compound, symmetry, system, theory, remark, CBM depth below vacuum [eV], measured
rock-salt PbS (0 0 1) surface, -, 14.7 Å film, r²SCAN, -, 3.35, PbS (Fm-3m): electron affinity 4.6 eV (300 K)
LiPS₃ (1 1 0) surface, C2/m, 22.5 Å film, vdW-DF2, -, 4.48, -
Ga₂InP₂As (0 1 0) surface, Imm2, 8.0 Å film, revTPSS, -, 4.11, -
InGaZnO4, R3m, "(11-20) surface, 8.4 Å film", r²SCAN+rVV10, -, 4.37, -
hexagonal CdH₂O₂, -, "sheet, 2 layers", r²SCAN, -, 1.94, -
beta-MgCl₂, -, "sheet, 3 layers", LDA, -, 2.86, -
IrSbS, Pmn21, "(110) surface, 12.1 Å film", LAK, -, 4.46, -
wurtzite GaN, P63mc, "(10-10) surface, 5.6 Å film", PBE, -, 3.91, "electron affinity 4.06 eV ((10-10) face, scanning tunnelling spectroscopy in vacuum)"
alpha-Al₂O₃ (0001) surface, R3̄c, 6.6 Å film, PBEsol+D3(BJ), -, 1.99, Al2O3 (amorphous): electron affinity 3 eV
InBP₂ (112̄0) surface, R3m, 3.7 Å film, PW91, -, 4.24, -
rutile GeO2, P42/mnm, "(100) surface, 8.9 Å film", PBE, -, 6.45, -
CsGeBr₂Cl (0 1 0) surface, Cm, 4.0 Å film, r²SCAN, -, 2.16, -
lithium oxide Li₂O, Fm3̄m, "(1 1 0) surface plane, 11.5 Å film", PW91, -, 1.47, -
lanthanum lutetium oxide LaLuO₃, P2₁/m, "(1 0 0) surface plane, 11.9 Å film", PBE, -, 1.96, -
GeS, -, sheet, PBE, -, 3.34, -
calcium chloride CaCl₂, -, "(001) film, about 10 Å thick", r²SCAN, -, 1.34, -
ScN, -, "(001) film, about 11 Å thick, with Al for the outermost Sc", WC, -, 5.16, -
scandium silver sulfide ScAgS₂, R3m, "(112̄0) surface plane, 3.7 Å film", PBE, -, 3.90, -
HfO2, P42/nmc, "(100) surface, 8.9 Å film", PBE, -, 1.74, HfO2 (phase not stated): electron affinity 2.5 eV
karrooite (Ti₂MgO₅), -, "(0 0 1) surface plane, 5.1 Å film", LDA, -, 3.72, -
orthorhombic SrH₂ (0 0 1) surface, -, 7.2 Å film, HSE06@PBE, -, 1.13, -
CuPt-ordered InP₀.₅As₀.₅ (112̄0) surface, R3m, 4.2 Å film, HSE06, -, 3.29, -
2H-WS2, P63/mmc, "sheet, 4 layers", r²SCAN+rVV10, -, 4.12, "WS2 (R3m): electron affinity 3.62 eV (film, 1 layer, inverse photoemission with UPS)"
NaCl-type SrTe (1 1 0) surface, -, 7.0 Å film, PBEsol, -, 2.82, SrTe (Fm-3m): electron affinity 2.4 eV (temperature dependence of conductivity and thermionic emission)
Sc3Sb3SeS2Te6, -, sheet, r²SCAN, doubtful, 3.21, -
WSSe, R3m, "sheet, 2 layers", rVV10, doubtful, 3.43, -
monoclinic NiNaO₂ (1 0 0) surface, -, 5.0 Å film, r²SCAN, -, 6.09, -
lithium gallium aluminum oxide Li₃GaAl₂O₆, C2/m, "(1 0 0) surface plane, 4.3 Å film", PBEsol, -, 2.29, -
yttrium lutetium oxide YLuO₃, P3m1, "(112̄0) surface plane, 3.6 Å film", r²SCAN, -, 1.65, -
gold indium telluride AuInTe₂, R3m, "(112̄0) surface plane, 9.1 Å film", PBE, -, 4.04, -
ordered GaTe₀.₅Se₀.₅, P6₃mc, "sheet, 1 layer", r²SCAN+D3(BJ), doubtful, 3.98, -
ordered InSe₀.₅S₀.₅, R3m, "sheet, 1 layer", BLYP+D3, doubtful, 4.56, -